Simulation summary

With GGA-PBE, we obtain for the Ga3AsBi2(010) surface (space group Imm2) (t_film = 13.0 Å) (remark: doubtful: it includes the strain energy of another functional's geometry) a γ_surf of 0.29 J/m².
With GGA-PBEsol, we obtain for a sheet of Pb2Sn2I3Br5 (remark: doubtful: the cells may differ in a second way, such as a distortion that only some of them made, so their differences needn't come from the stated change) a mixing energy relative to isostructural PbSnBr4 and PbSnI4 sheets of 3.086 meV atom⁻¹.
With r²SCAN, we obtain for SnGe2S5O (space group P1) an average volume per atom of 23.5 Å³ per atom.
With revPBE, we obtain for rock-salt NaH an average volume per atom of 15.1 Å³ per atom. In experiments on it, the volume is 14.53 Å³/atom (diffraction).
Calculations on Li2SnGeN2O2 (space group Pc) with GGA-PBE (remark: doubtful: it includes the strain energy of another functional's geometry) yield a ΔE_mix vs. Pca21 LiSnNO and Pca21 LiGeNO of 8.070 meV atom⁻¹.
With PBE+D3, we obtain for a free-standing 2D crystal of SnMg2Br6 (space group C2/m) (1 monolayer) an EA of 3.42 eV.
With GGA-PBEsol, we obtain for the (001) surface of CsGaS2-mC16 (space group C2/c) (5.5 Å film) an EA of 1.65 eV.
With GGA-PBEsol, we obtain for a neutral oxygen vacancy defect (VO) (site 8 of 10) in NbTa3O10 (space group Pm) (vs. pure elements, 28 atoms/cell) a defect formation enthalpy ΔHf of 6.17 eV.
With PBE+D3(BJ), we obtain for a neutral selenium antisite on the platinum site (SePt) in 1T-PtSe2 (space group P-3m1) (27-atom supercell at -1.5% (0001) epitaxial strain) a mean radial shift ⟨Δr⟩ of the defect's first neighbours (negative if inward) of 0.118 Å and a maximum atomic displacement in the host lattice of 0.120 Å.
Calculations on a neutral copper antisite on the aluminum site (CuAl) (next to 9 Al and 3 Cu) in Al3Cu (space group C2/m) (48-atom supercell) with r²SCAN yield a mean density of states in a window of roughly ±0.4 eV centred on EF of 0.327 states/eV per atom.
With PBE+D3(BJ), we obtain for a neutral hafnium vacancy defect (VHf) (site 3 of 3) in ZrHf3Se8 (space group P2/m) (24-atom supercell) (remark: doubtful: the moment doesn't fit the electron count, so bands are partly filled on this k-mesh) a total spin magnetic moment of the cell of 1.165 μ_B and a highest spin magnetic moment among all atomic sites of 0.117 μ_B.
With MACE-MPA-0+D3(BJ) (machine-learned potential), we obtain for AlGaCu2O4 (space group Pnnm) an E_f of -1.85 eV per atom.